First-principles data

optB88-vdW run on Pd2SiGe2 (R3m, no. 160) finished: average DOS within approximately ±0.2 eV of the Fermi level = 0.336 states/eV per atom
DFT-LDA run on manganese aluminum (MnAl) (Pm-3m, no. 221), +1.6% biaxial strain in the (001) plane finished: average DOS within approximately ±0.2 eV of the Fermi level = 0.993 states/eV per atom, average electron speed at the Fermi level = 2.910 10⁵ m/s, degree of spin polarisation around EF = -80.49 %, largest single-site spin moment (m_max) = 1.678 μB, energy difference ΔE with respect to the unstrained lattice = -0.413 meV per atom, average of the two in-plane principal stresses (tension taken as positive) = 0.617 GPa; vs experiment: unstrained MnAl (τ, P4/mmm): ordered moment = 1.94 μB (for Mn)
HSE12s run on hexagonal tantalum disilicide finished: average DOS within approximately ±0.2 eV of the Fermi level = 0.270 states/eV per atom
TM run on VPt2S6 (P-3m1, no. 164) finished: average DOS within approximately ±0.2 eV of the Fermi level = 0.281 states/eV per atom, degree of spin polarisation around EF = 71.29 %, largest single-site spin moment (m_max) = 1.238 μB
WC run on ZnAu2Ga (P63/mmc) finished: average DOS within approximately ±0.2 eV of the Fermi level = 0.192 states/eV per atom
GGA-PBEsol run on Nb3Pt2 (P63/mmc, no. 194), on the lattice of Mo3Pt2 finished: average DOS within approximately ±0.2 eV of the Fermi level = 0.803 states/eV per atom
GGA-PBEsol run on Mn3N (P-6m2) finished: average DOS within approximately ±0.2 eV of the Fermi level = 0.675 states/eV per atom, average electron speed at the Fermi level = 3.350 10⁵ m/s, VRH shear modulus G = 214.4 GPa, Young's modulus E in the Hill approximation = 531.8 GPa, elastic constant C11 = 619.4 GPa, elastic constant C12 = 191.4 GPa
r2SCAN+rVV10 run on Ta6PtAl (Pm-3, no. 200), on the lattice of V6PtAl finished: average DOS within approximately ±0.2 eV of the Fermi level = 1.050 states/eV per atom
r²SCAN run on WC-type molybdenum monocarbide, +5.4% shear strain between [0001] and [11-20] finished: average DOS within approximately ±0.2 eV of the Fermi level = 0.206 states/eV per atom, average electron speed at the Fermi level = 5.725 10⁵ m/s, energy difference ΔE with respect to the unstrained lattice = 24.79 meV per atom, shearing stress = 14.10 GPa
HSEsol run on Hf3Pt2NiAl3 (P-62m, no. 189), +1.6% uniaxial strain along [0001] finished: average DOS within approximately ±0.2 eV of the Fermi level = 0.241 states/eV per atom
r2SCAN+rVV10 run on ScIrRuB2 (I-4m2, no. 119) finished: average DOS within approximately ±0.2 eV of the Fermi level = 0.323 states/eV per atom
GGA-PBEsol run on neodymium cuprate (Nd2CuO4) (I4/mmm, no. 139), at 1.5 GPa finished: average DOS within approximately ±0.2 eV of the Fermi level = 1.668 states/eV per atom, degree of spin polarisation around EF = 95.43 %, largest single-site spin moment (m_max) = 2.711 μB; vs experiment: Nd2CuO4 (I4/mmm): ordered moment = 1.3 μB (for Nd, roughly, at 0.4 K, by neutron scattering, on a single crystal)